First-principles data

We ran DFT-PBEsol on Al1 C4 Si1 Ti6 in P-6m2, #187 ((0001) plane strained biaxially by +3%, remaining dimensions unchanged) and found that its electronic DOS in a window of about ±0.4 eV centered on the Fermi energy is 0.316 states/eV per atom, its ΔE vs. the undeformed cell is 28.99 meV/atom and its average of the two in-plane principal stresses (tension taken as positive) is 12.32 GPa. When C4 Nb1 Zr3 in R-3m, #166 (-1.2% uniaxial strain parallel to [1-100]) is calculated with DFT-PBE, the electronic DOS in a window of about ±0.2 eV centered on the Fermi energy is 0.271 states/eV per atom, the ΔE vs. the undeformed cell is 2.395 meV/atom and the axial stress under uniaxial loading (tensile positive) is -4.995 GPa. When rock-salt ZnO ((001) in-plane biaxial strain of +0.5%) is calculated with PET-MAD-S 1.6+D3(BJ) (machine-learned potential) (remark: without LO-TO splitting), the top zone-centre optical mode is 289 1/cm. Measurements on unstrained ZnO (P63mc) find a highest zone-centre phonon of 551.7 cm⁻¹ (single crystal, 10 K, inelastic neutron scattering). When Al1 As1 In1 P1 in Pmm2, #25 is calculated with DFT (LDA), the V/N is 23.5 Å³/atom. We ran DFT (r2SCAN) on C1 Cd1 S1 Si1 in P3m1, #156 and found that its electronic DOS in a window of about ±0.2 eV centered on the Fermi energy is 0.391 states/eV per atom and its average v_F is 2.909 10⁵ m/s. We ran DFT (r2SCAN) on ZrTiVN3 in P3m1 (-0.8% uniaxial strain along [1-100]) and found that its V/N is 10.0 Å³/atom. When Ba1 Hf1 In1 Si2 in Cmmm, #65 is calculated with DFT-PBEsol, the electronic DOS in a window of about ±0.2 eV centered on the Fermi energy is 0.399 states/eV per atom. When MnFeAgGe in F-43m is calculated with PET-OMat-S (machine-learned potential), the softest optical mode frequency at q = 0 (negative if unstable) is 138.7 1/cm. We ran DFT-PBE on Bi1 Na1 O6 Sn2 in P4mm, #99 (remark: doubtful) and found that its directionally averaged hole effective mass (harmonic mean) is 1.977 m₀. When F4 K1 Na1 Ni1 in Fmm2, #42 ((001) in-plane biaxial strain of -1%) is calculated with DFT-PBE, the V/N is 14.3 Å³/atom. When B2 Ga3 P5 in R3m, #160 is calculated with r²SCAN+rVV10 (remark: doubtful: it includes the strain energy of another functional's geometry), the E_f is -0.25 eV atom⁻¹. When C3 Si7 in Imm2, #44 is calculated with DFT-PBEsol, the volumetric mass density is 2.868 g/cm^3, the mean nearest-neighbour distance is 1.999 Å, the lattice parameter a is 3.210 Å, the unit-cell parameter b is 17.04 Å, the unit-cell parameter c is 4.925 Å and the ⟨d⟩ from the C site to its 4 NNs is 1.937 Å. We ran DFT-PBEsol on Ni3 Sn1 in P6_3/mmc, #194 and found that its V/N is 12.4 Å³/atom. Experiment gives it a volume of 12.89 Å³/atom (diffraction). We ran DFT (r2SCAN) on Co7 Mo3 Nb2 W1 in R3m, #160 ((11-20) in-plane biaxial strain of -0.75%) and found that its magnetization M is 0.86 μB per atom. We ran DFT (LDA) on Nb1 O4 Sb1 in Cmmm, #65 (remark: without LO-TO splitting) and found that its top zone-centre optical mode is 678 1/cm. When Ba2 O6 Ti1 Zr1 in P4/mmm, #123 (+1.2% uniaxial strain parallel to [110]) is calculated with rigid-ion Morse (force field), the ΔE vs. the undeformed cell is 1.500 meV/atom and the axial stress under uniaxial loading (tensile positive) is 2.880 GPa.